* D019 GaFe₃: r2SCAN mass per unit volume 8.07 g/cm³, E_compound − E_competing phases 38 meV/atom, energy of cohesion 4.30 eV per atom, DOS at EF 0.49 per eV per atom
* Ni15O16 (C2/m): r2SCAN degree of elongation of the equilibrium particle shape 1, degree of flatness of the equilibrium particle shape 1.02, weighted surface energy γ̄ (Wulff shape) 1.033 J m-2, energy of formation for a particle 5 nanometres in size -1.046 eV per atom, Wulff crystal sphericity 0.81
* Ni₇Hf₂ (C2/m, No. 12), (001) facet, spin polarization neglected: r2SCAN surface energy γ 2.5 J m-2
* Hg2CdTe2S (Cmc21): the study of doping limits (r2SCAN+rVV10, against HSE06's band edges) n-type doping limit below the conduction band minimum -0.51 eV, p-type pinning energy relative to the VBM -0.07 eV, doping limit (lesser of n-type and p-type) -0.51 eV
* Zn₃FeZr₄ (Im3̄m, No. 229): r2SCAN modulus of elasticity in shear 45 GPa, E-modulus 119 GPa
* Mg₂GeS₄ (Pnma, No. 62): r2SCAN formation energy from the elements -1.2 eV per atom
* GdCrO4 (I41/amd): r2SCAN (remark: the magnetic order is undecided) maximum on-site magnetic moment 6.89 Bohr magnetons, magnetization 0.14 T, energy by which FM order is favored over the best competing order 0.0 meV per magnetic atom; vs lab value: ordered moment 6.8 μB (for Gd, 2 K, neutron powder diffraction), saturation moment per atom 1.312 μB (powder, 4 K, SQUID magnetometry at 9 T)
* Hf₇LuSr₈N₁₆ (C2/m, No. 12), (121̄) facet: r2SCAN work function φ 3.2 eV